With r2SCAN, we obtain for GdPtSi in I4_1md a volume of 20.4 Å³/atom.
Calculations on PdRu2Sb3Ti3 in Imm2 with r2SCAN yield a calculated band gap of 0.00 eV.
Calculations on CsLi3Se4Zn2 in I-4m2 with r2SCAN yield a magnetic moment of 0.00 μB/atom.
Calculations on CrVO(PO4) in C2/c with r2SCAN+rVV10 yield a magnetic moment of 0.00 μB/atom.
With HSE06, we obtain for Fe4O12Sm3Th in P1 (remark: 4f levels left out) a calculated band gap of 1.69 eV.
Calculations on BaCu4S3 in Cmcm with r2SCAN yield a volume of 17.9 Å³/atom. Experiment gives it a volume of 18.24 Å³/atom (diffraction).
Calculations on S4Se4 in P2/c with G0W0 with spin-orbit coupling yield a calculated band gap of 2.88 eV.
Calculations on BeF4Sr in I4_1/amd with r2SCAN0 yield a magnetic moment of 0.00 μB/atom.
Calculations on Lu2O5Zr in C2/m with r2SCAN yield a volume of 13.0 Å³/atom.
Calculations on FeO4V in Imma with r2SCAN+U yield a formation energy of -2.03 eV/atom. Experimentally, FeO4V (P-1) has a formation enthalpy of -277.72 kcal/mol, or -2.0072 eV/atom (298 K).
With r2SCAN, we obtain for Cs2SiTe3 in C2/m a volume of 46.1 Å³/atom.
Calculations on CaHfMoO6 in P21212 with r2SCAN+rVV10 yield a formation energy of -3.09 eV/atom.